Calculated properties

When N<sub>3</sub>Cl (chlorine azide) [Cmc2<sub>1</sub>] is calculated with r2SCAN+D3(BJ), the volume is 17 Å³ per atom.
We ran SevenNet-l3i5 (machine-learned potential) on Zr3VSi4C8 [P1] (remark: without LO-TO splitting) and found that its highest zone-center phonon frequency is 794 cm⁻¹.
We ran GGA-PBEsol on LuOPV [Pmma] and found that its highest zone-centre vibration of the computed cell is 656.4 cm⁻¹ and its largest spin moment on one atom is 1.651 μB.
We ran HSE06+D3 on C<sub>6</sub>H<sub>6</sub>BFO<sub>2</sub> [P2<sub>1</sub>/c] and found that its calculated smallest direct gap is 5.001 eV.
When In<sub>2</sub>Pd<sub>3</sub> [P-3m1] is calculated with MS0, the formation energy is -0.4 eV per atom.
We ran GFN1-xTB (tight binding) on GeSi<sub>4</sub>Sn<sub>3</sub> [P3m1] (biaxially strained by +0.8% in the (0001) plane) and found that its volume is 26 Å³ per atom.
In the lab, PbO2 (Pbcn) at ambient pressure shows a volume of 13.49 Å³/atom (diffraction). We ran r²SCAN on α-lead dioxide [Pbcn] (P = 6 GPa) and found that its volume is 13 Å³ per atom.
When Hf<sub>4</sub>Mn<sub>5</sub>W [P4/mmm] is calculated with rev-vdW-DF2, the net magnetic moment is 0.0 μB per atom.
We ran GGA-PBEsol on CdHg<sub>5</sub>S<sub>2</sub>Te<sub>4</sub> [P3m1] and found that its shear modulus (Hill average) is 13.88 GPa, its Young's modulus (Hill average) is 37.76 GPa, its elastic constant C11 is 67.74 GPa, its elastic constant C12 is 34.77 GPa, its elastic constant C13 is 31.16 GPa and its elastic constant C33 is 75.69 GPa.
When Al<sub>4</sub>NiRh [Cmmm] is calculated with PET-OMat-S (machine-learned potential), the lowest optical phonon at the zone centre (negative if imaginary) is -65.46 cm⁻¹.
When BiK<sub>4</sub>Na<sub>2</sub>P [P-6m2] is calculated with PET-MAD-S 1.6 (machine-learned potential), the formation energy is -0.5 eV per atom.
When AgSbSn<sub>2</sub> [R-3m] (ordered, space group P2/m, 50% unlike pairs) is calculated with GGA-PBEsol (remark: doubtful), the density of states within about 0.4 eV of the Fermi level is 0.450 states/eV per atom and the energy relative to the R-3m order is -0.002 meV/atom.
We ran PBEsol+DMFT on GeNbO<sub>4</sub> [Cmmm] and found that its largest lasting moment of a d shell in the paramagnet is 0.166 μB, its largest instantaneous moment of a d shell is 1.432 μB and its mass enhancement of the quasiparticles is 1.151.
When Bi<sub>3</sub>In<sub>3</sub>Te<sub>8</sub>Zr [R-3m] is calculated with r²SCAN, the formation energy is -0.4 eV per atom.
We ran GGA-PBEsol on CdHg<sub>3</sub>MgSe<sub>5</sub> [Imm2] (P = 4.5 GPa) (remark: doubtful) and found that its extinction coefficient at 589 nm is 0.772 and its refractive index at 193 nm is 2.179.
When CuO<sub>2</sub>Zn [P3m1] ([1-100] axis strained uniaxially by -2%) is calculated with GGA-PBEsol, the density of states within about 0.2 eV of the Fermi level is 0.655 states/eV per atom, the mean Fermi velocity is 2.215 10⁵ m/s and the energy relative to the unstrained cell is 1.499 meV/atom.
When Al<sub>3</sub>CuRh [I4mm] is calculated with GGA-PBEsol, the volume is 14 Å³ per atom.
When monoclinic BaBiO3 [C2/m] (+5.4% shear strain between [010] and [100]) is calculated with GGA-PBEsol (remark: doubtful: the gap is so narrow that the bands may be crossed or inverted), the calculated band gap is 0.1 eV.
When C<sub>4</sub>H<sub>8</sub>N<sub>10</sub>O<sub>8</sub> [P-1] (under biaxial strain of +1.6% in the (010) plane, other dimensions fixed) is calculated with rVV10 (remark: doubtful), the mean electron effective mass is 4.88 electron masses.
Experiment gives ZnO (wurtzite, P63mc) a hole mass of 0.59 m_e. When ZnO (zinc oxide) [P3m1] is calculated with r²SCAN, the hole mass (harmonic mean over directions) is 0.575 m_e and the median energy of the optical transitions is 8.003 eV.
When MoPt<sub>2</sub>Se<sub>4</sub>Te<sub>2</sub> [Cm] is calculated with r2SCAN+rVV10, the net magnetic moment is 0.1 μB per atom.
When C<sub>2</sub>H<sub>8</sub>ClNOGe [P-1] is calculated with rev-vdW-DF2 (remark: doubtful), the hole mass (harmonic mean over directions) is 5.927 m_e.
When RuRh8 [I4/mmm] (+1% biaxial strain in the (001) plane) is calculated with r²SCAN, the lattice constant a is 8.150 Å, the lattice constant c is 3.767 Å, the density is 12.27 g/cm³, the mean distance to the nearest neighbour is 2.673 Å, the shortest distance from Rh to its first shell of neighbours is 2.665 Å and the longest distance from Rh to its first shell of neighbours is 2.748 Å.
When C<sub>4</sub>H<sub>3</sub>BrN<sub>2</sub> [P2<sub>1</sub>/c] (P = 3 GPa) is calculated with rVV10 (remark: without LO-TO splitting), the highest zone-center phonon frequency is 3116 cm⁻¹.